First-principles data

According to CHGNet 0.3.0 (machine-learned potential), tetragonal Ni3Au2Zn3 (space group P-4m2, #115) (under uniaxial strain of +1.5% in the [001] direction) has a volume of 13.9 Å³ per atom.
According to DFT-PBEsol, orthorhombic Bi2TeO6 (space group Cmce, #64) (+2% [010] uniaxial strain, lateral dimensions fixed) has an E(ε) − E(0) of 1.957 meV atom⁻¹ and a stress along the uniaxial loading direction (positive for tension) of 2.800 GPa.
According to GFN1-xTB (tight binding), wurtzite AlP ((0001)-plane biaxial strain: -1.5%) has a volume of 21.0 Å³ per atom.
According to r2SCAN+D3(BJ), C13H10N4O5 (space group C2) (+1.5% biaxial strain in the (010) plane) has a volume of 9.7 Å³ per atom. When unstrained C13H10N4O5 (C2) is measured, the volume is 9.89 Å³/atom (120 K, diffraction).
According to HSE06+D3, trigonal HfMo2O8 (space group P-3m1, #164) has an average electron effective mass of 0.83 m_0.
At the rSCAN level, Al6N5P (space group R3) (remark: doubtful: it includes the strain energy of another functional's geometry) shows a formation enthalpy of -1.31 eV/atom.
According to WC, monoclinic Ba4PbSeI2 (space group P2/m, #10) ((001)-plane biaxial strain: -4.5%) has a volume of 39.5 Å³ per atom.
According to DFT-r2SCAN, trigonal PbZn5S6 (space group P3m1, #156) has a volume of 21.5 Å³ per atom.